Computed values

With LDA, we obtain for cubic BaTiO3 (Pm-3m) (+2% uniaxial strain along [001]) a mean electron mass of 0.58 m_e. Experimentally, BaTiO3 (P4mm) has an electron mass of 6.5 m_e (n-type).

Calculations on hexagonal Co6Ge6Mg (P6/mmm, No. 191) with PBEsol yield a lattice constant a of 4.993 Å, a lattice constant c of 7.626 Å, a density of 8.206 g/cm³, a mean distance to the nearest neighbour of 2.417 Å, a shortest distance from Ge to its first shell of neighbours of 2.389 Å and a longest distance from Ge to its first shell of neighbours of 2.584 Å. When it is measured, a = 5.071, c = 7.745 Å (diffraction).

Calculations on orthorhombic CsO (Immm, No. 71) (+3% uniaxial strain along [001], other dimensions held) with PBEsol yield a mean distance to the nearest neighbour of 2.213 Å, a shortest distance from Cs to its first shell of neighbours of 2.930 Å and a longest distance from Cs to its first shell of neighbours of 3.139 Å.

With PBEsol, we obtain for orthorhombic ordered Sc0.5Al0.25In0.25N (Pmm2, No. 25) (remark: doubtful) a hole mass (harmonic mean over directions) of 0.578 m_e.

Calculations on wurtzite HgTe (on the lattice of CdTe) with PBE0 (remark: doubtful: the k-mesh, or the interpolation on it, may be too coarse) yield a calculated smallest direct gap of 0.615 eV. In experiments on unstrained HgTe (F-43m), the band gap is 0 eV (a semimetal, at an unstated temperature).

With PBE, we obtain for trigonal ordered In0.5Ga0.5P0.5Sb0.5 (P3m1, No. 156) (-0.8% biaxial strain in the (0001) plane) a volume of 28 Å³/atom.

With r2SCAN, we obtain for trigonal C5PbSi4 (P3m1, No. 156) a volume of 12 Å³/atom.

Calculations on rhombohedral GaMgO4Sc (R3m, No. 160) (+3% biaxial strain in the (10-10) plane) with PET-MAD-S 1.6 (machine-learned potential) yield an energy relative to the unstrained cell of 15.64 meV/atom and a mean in-plane stress, positive in tension of 7.265 GPa.

Calculations on tetragonal C4LuP4Y (P4/m, No. 83) with PBEsol yield a volume of 15 Å³/atom.

Calculations on orthorhombic ordered Ba0.5Ca0.5SnO3 (Imm2, No. 44) with RPBE yield a calculated band gap of 1.7 eV.

Calculations on Nb (Im-3m) with r2SCAN yield a bulk modulus of 179 GPa. In the lab, it shows a bulk modulus of 170 GPa (polycrystal, 293 K).

With PBEsol, we obtain for trigonal AlBP2 (P3m1, No. 156) (remark: doubtful) a mean electronic relative permittivity of 9.923 and a long-wavelength refractive index (mean over directions) of 3.150.

With SevenNet-l3i5 (machine-learned potential), we obtain for AlB2-type B2Sc (+2% uniaxial strain along [11-20], other dimensions held) an energy relative to the unstrained cell of 4.665 meV/atom and a uniaxial stress, positive in tension of 7.327 GPa.

Calculations on body-centered cubic Li with PBEsol yield a density of 0.573 g/cm³, a mean distance to the nearest neighbour of 2.968 Å, a lattice constant a of 3.427 Å and a shortest distance from Li to another atom of 2.968 Å. As measured, it has a density of 0.534 g/cm³ (at STP) and a = 3.5 Å (bcc, 298 K).

With HSE06@PBE, we obtain for CaSrSn2O6 (P4/mmm) (at 12 GPa) a calculated band gap of 4.7 eV.

With PBE, we obtain for Ag2PdSn (Pm) (+1% biaxial strain in the (001) plane) a longest distance from Pd to its first shell of neighbours of 3.148 Å and a strain normal to the (001) plane of -1.145 %.

With r2SCAN+D3(BJ)+SOC, we obtain for orthorhombic AlB5P6 (Amm2, No. 38) a density of states within about 0.4 eV of the Fermi level of 0.050 states/eV per atom.

Calculations on rhombohedral ordered NaTa0.5Nb0.5O3 (R-3, No. 148) with WC yield an energy of formation of -2.7 eV/atom.

With GW (G0W0@PBE), we obtain for trigonal Al2InN3 (P3m1, No. 156) (on the lattice of GaAl2N3) a calculated smallest direct gap of 2.685 eV.

Calculations on TaNbN2 (P-6m2) (P-6m2 order with 62% unlike pairs) with PBE yield a volume of 11 Å³/atom.

Calculations on corundum-type In2O3 (R-3c) (+1.5% uniaxial strain along [0001]) with PET-OMat-S (machine-learned potential) yield a volume of 13 Å³/atom. Measurements on unstrained In2O3 (R-3c) find a volume of 12.61 Å³/atom (diffraction).

With r2SCAN, we obtain for AlB2N3 (Cmc21) (+1.6% biaxial strain in the (010) plane) a longest distance from B to its first shell of neighbours of 1.665 Å and a strain normal to the (010) plane of -0.737 %.

With PBEsol, we obtain for WMoN2 (P-3m1) (+0.8% biaxial strain in the (0001) plane) a density of states within about 0.2 eV of the Fermi level of 0.434 states/eV per atom, a mean Fermi velocity of 7.372 10⁵ m/s, an energy relative to the unstrained cell of 2.800 meV/atom and a mean in-plane stress, positive in tension of 5.462 GPa.

Calculations on tetragonal ordered ZnS0.5Se0.5 (P-4m2, No. 115) (+0.5% biaxial strain in the (001) plane) with Stillinger-Weber (force field) yield an energy relative to the unstrained cell of 0.335 meV/atom and a mean in-plane stress, positive in tension of 0.503 GPa.